DFT results

Task: estimate the PET-OMAD-S (machine-learned potential) result for Al$_{7}$InN$_{5}$AsP$_{2}$ (space group Pm).
Answer: lowest optical-branch frequency at the BZ center (negative for an imaginary mode) 59.78 1/cm

Q: What does DFT (PBEsol) give for Pd$_{2}$LaSbAs (space group Cmcm) (fixed LaMn$_{2}$SbAs cell)?
A: The mean nearest-neighbor separation is 2.655 Å and the average distance from the Pd site to its 8 nearest neighbors is 2.676 Å.

Task: estimate the r2SCAN meta-GGA result for Zn$_{4}$MgSe$_{5}$ (space group I$\bar{4}$m2).
Answer: formation energy from the elements -0.96 eV atom⁻¹

Q: What does r2SCAN meta-GGA give for SnBeLi$_{2}$S$_{4}$ (space group I$\bar{4}$) (fixed Li$_{2}$BeSnSe$_{4}$ cell)?
A: The computed band gap is 2.75 eV.

Task: estimate the DFT-LDA result for NbTaVC$_{3}$ (space group P$\bar{3}$m1) (fixed TiTaNbC$_{3}$ cell).
Answer: density of states within about 0.4 eV of the Fermi energy 0.425 states/eV per atom

In the lab, unstrained AlNi3 (cubic Cu3Au type (L1_2), Pm-3m) shows an ordered moment of 0.075 μB (for Ni, magnetisation).
Q: What does WC give for γ′-AlNi$_{3}$ (under uniaxial strain of -1% in the [001] direction)?
A: The density of states within about 0.2 eV of the Fermi energy is 1.083 states/eV per atom, the average electron speed at the Fermi level is 2.171 10⁵ m/s, the spin polarization near the Fermi level is -16.80 % and the largest local magnetic moment (spin contribution) is 0.143 Bohr magnetons.

Q: What does DFT (PBEsol) give for GaZnTiMg (space group Pmmm) (remark: without LO-TO splitting)?
A: The highest phonon wavenumber at q = 0 (without LO–TO splitting) is 325 1/cm.

Task: estimate the DFT (PBEsol) result for AlCuAu$_{2}$ (space group P4/mmm).
Answer: formation energy from the elements -0.27 eV atom⁻¹

Task: estimate the r2SCAN meta-GGA result for Ta2TiMo9 (space group Immm).
Answer: average volume per atom 16.0 A^3/atom

Task: estimate the DFT (PBEsol) result for MnCaF$_{6}$ (space group R$\bar{3}$) (+0.5% (0001) biaxial strain).
Answer: largest local magnetic moment (spin contribution) 2.478 Bohr magnetons, E$_{strained}$ − E$_{unstrained}$ 0.021 meV per atom and mean biaxial stress (tension positive) 0.059 GPa

Task: estimate the r2SCAN meta-GGA result for CdAl2SeTe3 (space group P1) (remark: doubtful).
Answer: directionally averaged hole effective mass (harmonic mean) 0.759 mₑ

Q: What does r2SCAN meta-GGA give for AlIn$_{2}$N$_{3}$ (space group P$\bar{3}$m1) (+2.4% (0001) biaxial strain) (remark: without LO-TO splitting)?
A: The highest phonon wavenumber at q = 0 (without LO–TO splitting) is 601 1/cm.

Task: estimate the DFT (PBEsol) result for MgHfRhGa (space group F-43m).
Answer: formation energy from the elements -0.52 eV atom⁻¹

Task: estimate the PET-OMAD-S (machine-learned potential) result for SnY$_{3}$As$_{4}$ (space group Pm$\bar{3}$m).
Answer: average volume per atom 24.0 A^3/atom

Q: What does r2SCAN meta-GGA give for AlSc$_{3}$N$_{4}$ (space group Pm$\bar{3}$m) (under 5 GPa pressure)?
A: The average volume per atom is 10.6 A^3/atom.

Q: What does DFT (PBEsol) give for Li$_{4}$OBr$_{2}$ (space group I4/mmm) (under uniaxial strain of +1.5% in the [110] direction)?
A: The lowest optical-branch frequency at the BZ center (negative for an imaginary mode) is 84.24 1/cm.

Task: estimate the DFT (PBEsol) result for SnZn$_{2}$Al$_{3}$ (space group P4/mmm) (remark: without LO-TO splitting).
Answer: highest phonon wavenumber at q = 0 (without LO–TO splitting) 226 1/cm

Experimentally, unstrained MgTiO3 (geikielite, R-3) has a band gap of 3.7 eV.
Task: estimate the HSE06 hybrid DFT result for geikielite (MgTiO3) (space group R-3) (+3% biaxial strain in the (11-20) plane, other dimensions held).
Answer: computed band gap 5.11 eV

Q: What does DFT (PBEsol) give for GaVHf (space group P4/nmm)?
A: The average volume per atom is 16.4 A^3/atom.

Task: estimate the DFT (PBEsol) result for MgLi$_{2}$Cl$_{4}$ (space group Cmmm) (remark: doubtful).
Answer: directionally averaged hole effective mass (harmonic mean) 1.459 mₑ

Q: What does DFT (PBEsol) give for Ge$_{9}$Sn$_{5}$ (space group R3m)?
A: The single-crystal elastic constant C33 is 109.5 GPa, the single-crystal elastic constant C44 is 29.60 GPa, the VRH Poisson's ratio is 0.257, the Vickers hardness (empirical model) is 4.862 GPa, the longitudinal wave velocity of the polycrystalline aggregate is 4.235 km s⁻¹ and the transverse elastic wave velocity in the polycrystal is 2.423 km s⁻¹.

Q: What does DFT (PBEsol) give for AlGa$_{3}$As$_{2}$Sb$_{2}$ (space group Cmm2)?
A: The average volume per atom is 25.6 A^3/atom.

Task: estimate the HSEsol result for Sn4S5 (space group I4/m).
Answer: lowest optical-branch frequency at the BZ center (negative for an imaginary mode) 63.89 1/cm

Q: What does DFT-LDA give for IrCu3 (space group P-6m2)?
A: The average volume per atom is 12.0 A^3/atom.